DFT results

crystal & space group & system & theory & remark & result & observed \\
\hline
GeSi₃O₈ & C2, No. 5 & - & hybrid DFT (HSE06) & - & calculated band gap 6.9 eV & - \\
AlGaN₂ & R3m, No. 160 & +3% biaxial strain in the (0001) plane & DFT-PBE & - & volume 12 Å³/atom & - \\
TaNbC2 & P4/mmm & - & DFT-PBEsol & - & density of states within about 0.2 eV of the Fermi level 0.332 states/eV per atom; mean Fermi velocity 8.660 10⁵ m/s; shear modulus (Hill average) 209.1 GPa; Young's modulus (Hill average) 519.0 GPa; elastic constant C11 593.7 GPa; elastic constant C12 253.0 GPa & - \\
SrLi₄Se₂I₂ & P4/mmm, No. 123 & -1% uniaxial strain along [110] & DFT-PBEsol & - & volume 27 Å³/atom & - \\
AlCuNiCo & P4mm, No. 99 & on the lattice of PtNiCuAl & SCAN & - & net moment 0.5 μB/atom & - \\
CuPt-ordered In₂PAs & - & +3% biaxial strain in the (10-10) plane & DFT-PBEsol & - & volume 28 Å³/atom & - \\
B₃Al₂Sb₅ & I4̄m2, No. 119 & - & DFT-PBE & - & lattice constant a 3.966 Å; lattice constant c 29.01 Å; density 5.060 g/cm³; mean distance to the nearest neighbour 2.409 Å; shortest distance from Al to its first shell of neighbours 2.623 Å; longest distance from Al to its first shell of neighbours 2.624 Å & - \\
AlGaAsSb & P3m1, No. 156 & +1.8% shear strain between [1-100] and [0001] & LAK & doubtful: the gap is so narrow that the bands may be crossed or inverted & calculated smallest direct gap 0.020 eV & - \\
MgSnO2 & P4mm & at 2 GPa & DFT (LDA) & - & mean electron mass 0.47 m_e & - \\
CuPt-type GaInAs₂ & - & -1.5% biaxial strain in the (0001) plane, other dimensions held & DFT-PBE & without LO-TO splitting & top optical phonon 241 cm-1 & - \\
Cu₃NbLi₄O₈ & C2/m, No. 12 & +4.5% biaxial strain in the (001) plane & HSEsol & - & net moment 0.2 μB/atom & - \\
TiZrZn₂O₆ & C2/m, No. 12 & +1% biaxial strain in the (001) plane & DFT (LDA) & - & calculated smallest direct gap 2.464 eV & - \\
InSc₃N₄ & P2₁/m, No. 11 & +1.5% uniaxial strain along [100] & SevenNet-l3i5+D3(BJ) (machine-learned potential) & - & energy relative to the unstrained cell 2.328 meV/atom; uniaxial stress, positive in tension 4.255 GPa & - \\
TiO₂ & P3₂21, No. 154 & -2.4% biaxial strain in the (11-20) plane & GFN1-xTB (tight binding) & - & mean electron mass 2.14 m_e & unstrained TiO2 (anatase, I41/amd): electron mass 1 m_e (single crystal) \\
AlCuC₂O₆ & R3̄, No. 148 & - & MACE-MPA-0 (machine-learned potential) & - & volume 10 Å³/atom & - \\
YSi₂TaO₈ & I4̄m2, No. 119 & -1% uniaxial strain along [100] & DFT-PBE & - & energy relative to the unstrained cell 1.326 meV/atom; uniaxial stress, positive in tension -3.490 GPa & - \\
calcite-type NaNO₃ & - & -3% biaxial strain in the (0001) plane, other dimensions held & DFT-PBE & - & static permittivity 6 & unstrained NaNO3 (R-3c): static permittivity 5.2 (293 K) \\
MnCa₂B₆O₁₂ & R3̄, No. 148 & - & DFT (r2SCAN) & - & largest spin moment on one atom 4.590 μB & - \\
AlYScN₃ & P3m1, No. 156 & - & DFT-PBEsol & - & volume 11 Å³/atom & - \\
Pd₂La & P6/mmm, No. 191 & -2% biaxial strain in the (0001) plane & DFT-PBE & doubtful & energy relative to the unstrained cell 11.61 meV/atom & - \\
In2GaP3 & P3m1 & - & DFT (r2SCAN) & - & bulk modulus 74 GPa & - \\
MgO & - & - & GW (G0W0@PBE) & - & calculated band gap 7.3 eV & band gap 7.83 eV (rock salt) \\
AlGa₂P₂Sb & P3m1, No. 156 & - & DFT-PBEsol & - & energy of formation -0.3 eV/atom & - \\
TiZrN₂I₂ & Pmm2, No. 25 & -1.6% uniaxial strain along [100] & PET-OMAD-S+D3(BJ) (machine-learned potential) & - & volume 21 Å³/atom & - \\
Ir₂MgO₄ & Fd3̄m, No. 227 & +1% biaxial strain in the (001) plane & HSE06@PBE & - & calculated band gap 2.6 eV & - \\
Al7P2As5 & R3m & - & DFT (LDA) & - & mean electron mass 0.36 m_e & - \\
KSbN₂O₈ & R3̄, No. 148 & -1.5% biaxial strain in the (0001) plane & DFT-PBE & - & calculated band gap 2.4 eV & - \\
wurtzite CuCl & P6₃mc, No. 186 & -1% uniaxial strain along [11-20] & GFN1-xTB (tight binding) & - & calculated smallest direct gap 1.783 eV & unstrained CuCl (zincblende, F-43m): band gap 3.4 eV \\
HgCdSSe & P3m1, No. 156 & - & PET-OMat-S (machine-learned potential) & - & volume 28 Å³/atom & - \\
GaIn₂PSb₂ & P3m1, No. 156 & - & PBE+D3(BJ) & - & energy of formation -0.1 eV/atom & - \\
FeNbSb half-Heusler & - & - & BLYP & - & bulk modulus 146 GPa & - \\
SnSiC2 & P63mc & -1% uniaxial strain along [0001] & GW (G0W0@PBE) & - & calculated smallest direct gap 2.967 eV & - \\